{"compound": "Hf1 Mo2 N1", "space_group": "P4/nmm", "method": "r2SCAN", "V/N [A^3/atom]": 13.8}
{"compound": "cobalt(IV) oxide (CoO₂)", "space_group": "Pbcn", "method": "PET-OMat, harmonic (on a structure that the potential relaxed and DFT didn't)", "lowest Γ-point optical phonon frequency from a machine-learned potential (negative if imaginary) [1/cm]": 201, "highest zone-centre mode wavenumber from an ML force field neglecting LO/TO splitting [1/cm]": 670, "MLIP-predicted frequency of the softest cell-doubling mode (negative for an unstable mode) [1/cm]": 125, "imaginary soft-mode frequency from an ML potential (most negative value, 0 if none) [1/cm]": 0, "MLIP maximum phonon frequency [1/cm]": 670, "mean phonon frequency ⟨ω⟩ (MLIP) [1/cm]": 416}
{"compound": "Gd1 K2 O4 Tl1", "space_group": "R3̄m", "method": "r2SCAN", "theoretical energy gap [eV]": 1.35}
{"compound": "LiBaH3", "space_group": "Pm-3m", "method": "PBE", "V/N [A^3/atom]": 12.8}
{"compound": "Bi1 F9 Xe1", "space_group": "P1̄", "method": "r2SCAN+D4", "mass per unit volume [g cm⁻³]": 4.94}
{"compound": "Al1 Co1 Se2", "space_group": "I4̄2d", "method": "r2SCAN", "theoretical smallest direct gap [eV]": 0.67}
{"compound": "In1 Ni4 Sc1", "space_group": "F4̄3m", "method": "r2SCAN", "theoretical energy gap [eV]": 0.00}
{"compound": "Rb3 S4 Ta1", "space_group": "I4̄3m", "method": "an optimally tuned hybrid with spin-orbit coupling", "theoretical energy gap [eV]": 4.59}
{"compound": "Co1 O4 Te1", "space_group": "P4̄2₁m", "method": "r2SCAN+rVV10", "ΔH_f [eV atom⁻¹]": -1.18}
{"compound": "B1 Fe1 Nd1 Ni3", "space_group": "P6/mmm", "method": "r2SCAN", "remark": "4f moments left out", "net spin moment [μB/atom]": 0.00}
{"compound": "Ca1 Cu1 F4", "space_group": "I4/mcm", "method": "PBE", "mass per unit volume [g cm⁻³]": 3.79, "decomposition energy (negative if stable) [meV per atom]": -10, "atomization energy per atom [eV atom⁻¹]": 4.41}
{"compound": "Au2TeS", "space_group": "Pmn21", "method": "r2SCAN+D4", "decomposition energy (negative if stable) [meV per atom]": 33}
{"compound": "B1 O5 Pb1 Ta1", "space_group": "Cmcm", "method": "the learned potential PET-MAD, at its own relaxed structure and not DFT's", "MLIP-relaxed volume [A^3/atom]": 14.66, "formation energy from a machine learning potential at its own optimized geometries [eV atom⁻¹]": -2.409, "MLIP energy above competing phases (MLIP-relaxed structures) [meV per atom]": 157}
{"compound": "Li4Fe6O11", "space_group": "C2/m", "method": "r2SCAN", "mass per unit volume [g cm⁻³]": 4.58, "decomposition energy (negative if stable) [meV per atom]": 65, "atomization energy per atom [eV atom⁻¹]": 4.94}
{"compound": "Ag2 Cl5 Cs2 K1", "space_group": "Immm", "method": "r2SCAN", "net spin moment [μB/atom]": 0.00}
{"compound": "Fe1 Mn1 Se2", "space_group": "P4̄m2", "method": "r2SCAN", "mass per unit volume [g cm⁻³]": 4.73, "decomposition energy (negative if stable) [meV per atom]": 84, "atomization energy per atom [eV atom⁻¹]": 3.83}
{"compound": "wurtz-kesterite Li₂ZnSnSe₄", "method": "HSE06", "theoretical energy gap [eV]": 2.58, "expt.": "band gap 2.0 eV (powder, diffuse reflectance)"}
{"compound": "F4 Hf3 O4", "space_group": "Cmmm", "method": "r2SCAN", "V/N [A^3/atom]": 13.6}
{"compound": "Ba2 Ga1 Po5 Y1", "space_group": "Cmc2₁", "method": "r2SCAN", "net spin moment [μB/atom]": 0.00}
{"compound": "F4 Rb3 S2 Sb1", "space_group": "P3m1", "system": "start: HSE06", "method": "G0W0 from HSE06", "minimum direct energy gap E_g from HSE06-based G₀W₀ [eV]": 4.87, "smallest vertical gap relative to the band gap E_g, both from HSE06-based G₀W₀ [eV]": 0.14}
{"compound": "Ag1 Cs1 F3", "space_group": "Pm3̄m", "method": "r2SCAN", "mass per unit volume [g cm⁻³]": 5.73, "decomposition energy (negative if stable) [meV per atom]": 9, "atomization energy per atom [eV atom⁻¹]": 3.31, "DOS at the Fermi level [per eV per atom]": 0.29}
{"compound": "CaBe(CO3)2", "space_group": "P-4", "method": "r2SCAN", "V/N [A^3/atom]": 13.9}
{"compound": "Fe3TiO6", "space_group": "P1", "method": "r2SCAN+U", "theoretical energy gap [eV]": 1.10}
{"compound": "Ru2 Si2 Th1", "space_group": "I4/mmm", "method": "r2SCAN", "V/N [A^3/atom]": 17.3}